Calculated properties

We ran DFT (PBEsol) on CoPt$_2$W (Cmcm, No. 63) and found that its average DOS within approximately ±0.4 eV of the Fermi level is 0.893 states/eV per atom, its degree of spin polarisation around E$_F$ is -15.07 % and its highest spin magnetic moment among all atomic sites is 0.418 μ_B.
When VCoNiSi3 (R3m) is calculated with DFT (PBEsol), the heat of formation is -0.5 eV per atom.
We ran DFT (PBEsol) on RuFeSrBaO$_6$ (F-43m, No. 216) (1/1 SL) (remark: not the ground state; doubtful: two programs disagree under PBEsol) and found that its net spin moment is 0.4 μB per atom.
When 1T-ZrTe$_2$ (P-3m1, No. 164) is calculated with r2SCAN+D3(BJ), the average DOS within approximately ±0.4 eV of the Fermi level is 0.259 states/eV per atom.
When rocksalt ZrC is calculated with hybrid DFT (HSE06), the average DOS within approximately ±0.4 eV of the Fermi level is 0.108 states/eV per atom.
We ran TM on Al$_4$CoFe$_3$ (P4/mmm, No. 123) and found that its net spin moment is 0.2 μB per atom.
We ran PET-OMAD-S (machine-learned potential) on Zn2SnGeAs4 (I-4) (1 + 1 superlattice) and found that its ν$_H$ is 0.273, its polycrystalline longitudinal sound velocity is 4.390 km s⁻¹, its transverse elastic wave velocity in the polycrystal is 2.454 km s⁻¹ and its θ$_D$ from the mean sound velocity is 282.9 K.
When Ir2Co3Ni3 (Pmn21) (2 + 2 superlattice) is calculated with hybrid DFT (HSE06) (remark: doubtful: it includes the strain energy of another functional's geometry), the heat of formation is -0.1 eV per atom.
When SnPt$_2$GeO$_2$ (Pc, No. 7) (2/2 SL) is calculated with MACE-MPA-0 (machine-learned potential), the heat of formation is -0.7 eV per atom.
Measurements on SnO2 (P42/mnm) find a volume of 11.92 Å³/atom (diffraction). When fluorite-type SnO2 (Fm-3m) is calculated with PET-OMat-S (machine-learned potential), the volume per atom is 11 Å3/atom.
We ran DFT (PBEsol) on TiRb$_2$Cl$_5$ (P4/mmm, No. 123) and found that its volume per atom is 30 Å3/atom.
We ran DFT (r2SCAN) on BiSn$_2$Cu$_4$Sb (P-6m2, No. 187) (2/2 SL) and found that its average DOS within approximately ±0.4 eV of the Fermi level is 0.352 states/eV per atom.
We ran DFT (PBEsol) on Os$_2$Y (Fd-3m, No. 227) and found that its average DOS within approximately ±0.4 eV of the Fermi level is 0.982 states/eV per atom.
When V$_4$TaZr (F-43m, No. 216) (1/1 SL) is calculated with vdW-DF3-opt1, the average DOS within approximately ±0.4 eV of the Fermi level is 1.467 states/eV per atom, the polycrystalline shear modulus in the Voigt-Reuss-Hill approximation is 17.98 GPa, the E$_{VRH}$ is 52.20 GPa, the largest normal-mode wavenumber at the simulation cell's Brillouin-zone center is 314.9 cm⁻¹, the ν$_H$ is 0.452 and the polycrystalline longitudinal sound velocity is 4.857 km s⁻¹.
We ran B1WC on ScInN2 (P-421m) (2 + 2 superlattice) and found that its theoretical band gap is 2.6 eV.
When 3R-NbS$_2$ is calculated with DFT (LDA), the average DOS within approximately ±0.4 eV of the Fermi level is 0.706 states/eV per atom.
When CaCoAuSi2 (I-4m2) is calculated with DFT (PBEsol), the volume per atom is 16 Å3/atom.
We ran GLLB-SC on SnSrN$_2$ (I-42d, No. 122) and found that its hole conductivity effective mass (directional harmonic mean) is 1.012 m_e.
We ran DFT (PBEsol) on VNbAl$_2$O$_8$ (Pmma, No. 51) (2/2 SL) and found that its heat of formation is -2.6 eV per atom.
We ran PET-OMat-S (machine-learned potential) on Bi$_2$Pt$_2$Rb$_3$CsSb$_2$ (Cm, No. 8) (2/2 SL) and found that its volume per atom is 40 Å3/atom.
We ran rMS-RPBEl on TaZrC$_2$ (R-3m, No. 166) (1/1 SL) and found that its average DOS within approximately ±0.4 eV of the Fermi level is 0.271 states/eV per atom.
When CoFe$_3$Mo (Cm, No. 8) is calculated with MACE-MPA-0 (machine-learned potential), the volume per atom is 12 Å3/atom.
We ran EAM (force field) on TaPt2Ni (I4/mmm) (remark: doubtful: it relaxed to a cell whose proportions differ from the given one's by over 8%) and found that its volume per atom is 14 Å3/atom.
As measured, IrSi (Pnma) has a volume of 13.99 Å³/atom (diffraction). We ran SG4 on MnP-type IrSi (Pnma, No. 62) and found that its volume per atom is 14 Å3/atom.
We ran DFT (PBEsol) on CuZrGeP (P4/nmm, No. 129) and found that its heat of formation is -0.8 eV per atom.
We ran DFT (PBEsol) on ordered SrYCuSe0.5S0.5Te2 (Amm2) and found that its hole conductivity effective mass (directional harmonic mean) is 0.310 m_e.
When La2FeRuGe2 (P21/m) (2 + 2 superlattice) is calculated with MACE-MPA-0 (machine-learned potential), the polycrystalline shear modulus in the Voigt-Reuss-Hill approximation is 33.29 GPa, the E$_{VRH}$ is 81.63 GPa, the ν$_H$ is 0.226, the polycrystalline longitudinal sound velocity is 3.568 km s⁻¹, the transverse elastic wave velocity in the polycrystal is 2.123 km s⁻¹ and the θ$_D$ from the mean sound velocity is 250.8 K.
We ran DFT (PBEsol) on Yb$_2$NaKSe$_4$ (P-6m2, No. 187) (1/1 SL) and found that its electron effective mass m* is 0.48 m_e.
When cubic Laves phase Al$_2$La (Fd-3m, No. 227) is calculated with WC, the average DOS within approximately ±0.4 eV of the Fermi level is 0.607 states/eV per atom.
When Ga2GeTe (R-3m) is calculated with DFT (PBEsol), the theoretical band gap is 0.0 eV.
When GaPtSi (P4/nmm, No. 129) is calculated with DFT (r2SCAN), the cell length a is 4.105 Å, the c-axis length is 5.922 Å, the theoretical density is 9.747 g cm⁻³, the mean nearest-neighbour distance is 2.503 Å and the mean bond length at the Ga site for 10-fold coordination is 2.804 Å.
We ran DFT (r2SCAN) on Ca4AgAuN2 (C2/m) (2 + 2 superlattice) and found that its heat of formation is -0.8 eV per atom.